Computed values

With DFT (PBEsol), we obtain for a neutral silicon-on-germanium antisite (Si_Ge) in tetragonal Ge2 Si1 Sn1 (space group I4̄2d) (-3% biaxial (001) strain, 32-atom supercell, elemental reference states) a formation energy of 0.05 eV.

Calculations on an orthorhombic Au1 Cu1 In8(010) slab (space group C222) (slab thickness = 11.9 Å) with PET-OMat-S (machine-learned potential) yield a surface energy of 0.31 J/m2.

With DFT (PBEsol), we obtain for a neutral aluminum-site vacancy (V_Al) (4-fold site) in tetragonal Al4 Ba1 (space group I4/mmm) (45-site supercell) a density of states within about 0.4 eV of the Fermi level of 0.301 states/eV per atom.

With PET-OMat-S (machine-learned potential), we obtain for tetragonal Ga1 Ge1 Pt12 Sn2 (space group I4/mmm) a volume of 16.1 Å³/atom.

Calculations on tin at the antimony position (Sn_Sb) in a sheet of Bi1 Sb1 Se1 Te2 (substituted fraction x = 1/4) with LAK yield a largest spin moment on one atom of 0.172 μB.

With DFT (r2SCAN), we obtain for a tetragonal S1 Si1 Zr1(100) slab (space group P4/nmm) (slab thickness = 7.0 Å) a surface energy of 1.61 J/m2.

Calculations on monoclinic Hf2 S2 Se1 Te1 (space group Pm) with PBE+D3(BJ) yield a lattice constant a of 6.135 Å, a lattice constant b of 3.696 Å, a lattice constant c of 6.414 Å, a density of 7.168 g/cm³, a mean distance to the nearest neighbour of 2.614 Å and a β of the conventional cell of 90.19 °.

With DFT (PBEsol), we obtain for orthorhombic Ca1 Cu2 Zn3 (space group Cmmm) (remark: doubtful) an energy of mixing from CaCu5 and CaZn5 in the P6/mmm structure of -29.66 meV/atom.

Calculations on a (001)-oriented slab of P2 Zn1 (≈14 Å thick, P → As substitution at the outermost P sites) with AM05 yield an ionization energy of 4.50 eV.

With DFT (PBEsol), we obtain for a CsCl-type SiCo(110) slab (slab thickness = 5.9 Å) a work function of 5.03 eV. Experiment gives SiCo (P213) a work function of 4.87 eV (polycrystal).

With DFT (PBE), we obtain for the (11-20) surface of NaSnP (space group P63mc) (7.7 Å film) (remark: doubtful: it includes the strain energy of another functional's geometry) a surface energy of 0.54 J/m2.

With DFT (PBE), we obtain for a zinc-blende CuCl(110) slab (slab thickness = 16.9 Å) an electron affinity of 3.94 eV.

With DFT (LDA), we obtain for a hexagonal Cu2 Li1 Sn1(101̄0) slab (space group P6₃/mmc) (slab thickness = 10.9 Å) a work function of 4.92 eV.

With DFT (r2SCAN), we obtain for nickel at the cobalt position (Ni_Co) (site 8 of 8) in trigonal Co4 Cu3 (space group P3m1) (12.5% Ni doping) a density of states within about 0.4 eV of the Fermi level of 0.568 states/eV per atom, a spin polarisation near the Fermi level of -50.13 %, a net spin moment of the cell of 12.88 μB and a largest spin moment on one atom of 1.923 μB.

With DFT (LDA), we obtain for a nanosheet of orthorhombic Br1 I1 In2 (space group Amm2) (1-layer) a cleavage energy of 0.47 J/m2.

With MACE-MPA-0 (machine-learned potential), we obtain for molybdenum at the titanium position (Mo_Ti) (site 2 of 2) in rhombohedral C4 Ti3 W1 (space group R3̄m) (substituted fraction x = 1/12) a substitution energy of 1.41 eV.

With DFT (PBEsol), we obtain for tin at the hafnium position (Sn_Hf) in trigonal Hf1 N3 Ti1 Zr1 (space group P3m1) (substituted fraction x = 1/4) a density of states within about 0.4 eV of the Fermi level of 0.356 states/eV per atom.

Calculations on nickel at the iron position (Ni_Fe) (6-fold site) in rhombohedral Co3 Fe3 O8 (space group R3̄m) (substituted fraction x = 1/6) with DFT (PBEsol) (remark: doubtful) yield a density of states within about 0.4 eV of the Fermi level of 0.565 states/eV per atom, a spin polarisation near the Fermi level of -74.02 %, a net spin moment of the cell of 16 μB and a largest spin moment on one atom of 3.405 μB.

With PET-OMat-S (machine-learned potential), we obtain for ferroelectric LiTaO3 (space group R3c) a shear modulus (Hill average) of 85.34 GPa, a Young's modulus (Hill average) of 208.3 GPa, an elastic constant C11 of 221.6 GPa, an elastic constant C12 of 49.40 GPa, an elastic constant C13 of 81.01 GPa and an elastic constant C33 of 263.6 GPa. Experimentally, LiTaO3 (R3c) has a shear modulus of 92.02 GPa (trigonal, 298 K, Hill average of single-crystal elastic constants), a Young's modulus of 200 GPa (approximate value), a C11 of 233 GPa (298 K), a C12 of 46.5 GPa (at constant electric field, at about 296 K, from ultrasonic velocities, on a single crystal), a C13 of 80 GPa (trigonal, single crystal, constant electric field) and a C33 of 282.7 GPa (trigonal, single crystal, 293 K, ultrasonic).

Calculations on triclinic Al1 Ga5 P6 (space group P1) with DFT (PBEsol) yield a lattice constant a of 3.851 Å, a lattice constant b of 6.665 Å, a lattice constant c of 10.18 Å, a density of 3.857 g/cm³, a mean distance to the nearest neighbour of 2.355 Å and a mean distance from Al to its 4 nearest neighbours of 2.361 Å.

Calculations on monoclinic S2 Se2 Si1 Sn1 (space group Pm) with PET-OMat-S+D3(BJ) (machine-learned potential) yield a bulk modulus of 36 GPa.

With DFT (LDA), we obtain for a sheet of ZrSnS2Se2 (space group P2/m) (1 layer) (remark: doubtful) a density of states within about 0.2 eV of the Fermi level of 0.189 states/eV per atom.

Calculations on a B1 InSe(110) slab (slab thickness = 6.3 Å) with PET-OMat-S (machine-learned potential) yield a surface energy of 0.23 J/m2.

With SevenNet-l3i5 (machine-learned potential), we obtain for cubic Pb3 Sn1 Te4 (space group Pm3̄m) a bulk modulus of 39 GPa.